[HSE06+D3] CdAg₂SiSe₄ (space group I4̄2m, tetragonal): calculated smallest valence-to-conduction band separation at the same k-point = 1.56 eV, calculated band gap with SOC = 1.48 eV, density ρ = 5.66 g cm⁻³, E_compound − E_competing phases = 24 meV per atom
[hybrid DFT (HSE06)] CdCu₂GeTe₃S (space group Cm, monoclinic): calculated smallest valence-to-conduction band separation at the same k-point = 0.84 eV, density ρ = 5.70 g cm⁻³, E_compound − E_competing phases = 24 meV per atom
[DFT (r2SCAN)] chalcopyrite BeSiAs₂: calculated smallest valence-to-conduction band separation at the same k-point = 1.34 eV
[hybrid DFT (HSE06)] V₄SrO₉ (space group P4/n, tetragonal): calculated smallest valence-to-conduction band separation at the same k-point = 4.02 eV, density ρ = 3.80 g cm⁻³, E_compound − E_competing phases = 0 meV per atom
[HSEsol] WY₆O₁₂ (space group R3̄, rhombohedral): calculated smallest valence-to-conduction band separation at the same k-point = 4.71 eV, density ρ = 6.06 g cm⁻³, E_compound − E_competing phases = -16 meV per atom [observed: WY6O12 (Fm-3m): density 6 g/cm³]
[hybrid DFT (HSE06)] Li₂GeTeO₆ (space group R3, rhombohedral): calculated smallest valence-to-conduction band separation at the same k-point = 5.47 eV [observed: band gap 4.65 eV (powder, diffuse reflectance)]
[hybrid DFT (HSE06)] Ba4O3H2 (space group Cmce): calculated smallest valence-to-conduction band separation at the same k-point = 4.03 eV
[hybrid DFT (HSE06)] Cu₂BaGeS₄ (space group P3₁21, trigonal): calculated smallest valence-to-conduction band separation at the same k-point = 2.49 eV, calculated band gap with SOC = 2.46 eV, density ρ = 4.40 g cm⁻³, E_compound − E_competing phases = -27 meV per atom [observed: band gap 2.47 eV (powder); Cu2BaGeS4 (trigonal): density 4.43 g/cm³ (calculated from X-ray cell)]
[hybrid DFT (HSE06)] ZnHgGe₂As₄ (space group I4̄, tetragonal): calculated smallest valence-to-conduction band separation at the same k-point = 0.37 eV, calculated band gap with SOC = 0.24 eV
[r2SCAN+rVV10] RhNaTe₂ (space group P3̄m1, trigonal): calculated smallest valence-to-conduction band separation at the same k-point = 0.76 eV
[hybrid DFT (HSE06)] Zn₂BaO₃ (space group Pna2₁, orthorhombic): calculated smallest valence-to-conduction band separation at the same k-point = 3.57 eV
[hybrid DFT (HSE06)] SrNi4O8 (space group R-3m): calculated smallest valence-to-conduction band separation at the same k-point = 1.71 eV, density ρ = 4.54 g cm⁻³, E_compound − E_competing phases = 99 meV per atom
[hybrid DFT (HSE06)] thallium indium disulfide-II (space group R3̄m, rhombohedral): calculated smallest valence-to-conduction band separation at the same k-point = 1.90 eV [observed: TlInS2 (monoclinic layered, C2/c): smallest direct gap 2.28 eV (300 K, optical measurements)]
[hybrid DFT (HSE06)] orthorhombic BiSbSe₃ (space group Pnma, orthorhombic): calculated smallest valence-to-conduction band separation at the same k-point = 1.41 eV
[hybrid DFT (HSE06)] Sm₃Ga₅O₁₂ garnet (remark: 4f levels left out): calculated smallest valence-to-conduction band separation at the same k-point = 5.11 eV, calculated band gap with SOC = 5.08 eV
[hybrid DFT (HSE06)] zinc pyroarsenate (space group C2/m, monoclinic): calculated smallest valence-to-conduction band separation at the same k-point = 4.68 eV, calculated band gap with SOC = 4.21 eV